Calculated properties

Calculations on a two-dimensional structure of BP with HSEsol yield a calculated VBM–CBM gap of 1.34 eV.

Calculations on Ga3InP2As2 [No. 25] (+1% biaxial strain in the (001) plane, other dimensions held) with PBE+D3(BJ) yield a calculated VBM–CBM gap of 0.57 eV.

Calculations on Hg4PbS5 [No. 44] (-2% biaxial strain in the (100) plane) with LDA yield a calculated VBM–CBM gap of 0.97 eV.

Calculations on AlGa2BAs4 [No. 6] (at 3 GPa) with LDA yield a calculated VBM–CBM gap of 0.47 eV.

With PBE0@PBE, we obtain for Sn3Sr2BaO9 [No. 123] a calculated VBM–CBM gap of 3.63 eV.

With r2SCAN, we obtain for TiZrBa2O6 [No. 25] (-3% biaxial strain in the (001) plane, other dimensions held) a calculated VBM–CBM gap of 2.93 eV. Experiment gives unstrained TiZrBa2O6 (alloy, Pm-3m) a band gap of 3.3 eV (diffuse reflectance).

Calculations on TiCo2Al [P4/mmm] with PBEsol yield a calculated VBM–CBM gap of 0.00 eV.

With revTPSS, we obtain for ZrHfO4 [No. 59] a calculated VBM–CBM gap of 4.34 eV.

With PBE, we obtain for NiBiO3 [No. 161] (spins alternating (0001) planes) a calculated VBM–CBM gap of 0.00 eV. When NiBiO3 (triclinic distorted perovskite, P-1) is measured, the band gap is 1.1 eV (powder, soft X-ray emission and absorption).

With WC, we obtain for VScSiGe [No. 26] a calculated VBM–CBM gap of 0.00 eV.

Calculations on a two-dimensional structure of GeZrBi2Br2 with vdW-DF-cx yield a calculated VBM–CBM gap of 0.00 eV.

Calculations on Zr2PbBaO6 [No. 123] (+1% biaxial strain in the (001) plane, other dimensions held) with PBE yield a calculated VBM–CBM gap of 3.20 eV.

Calculations on In7BP6As2 [No. 6] with RPBE yield a calculated VBM–CBM gap of 0.30 eV.

With PBE, we obtain for MgAgP [Pnma] (+1.5% biaxial strain in the (001) plane) a calculated VBM–CBM gap of 0.00 eV.

With HSE06@PBE, we obtain for HCl [No. 107] (at 2 GPa) a calculated VBM–CBM gap of 6.27 eV.

Calculations on hexagonal GaP with PBEsol yield a calculated VBM–CBM gap of 1.20 eV. In experiments on GaP (P63mc), the band gap is 2.19 eV (nanostructure, film, 10 K, photoluminescence excitation).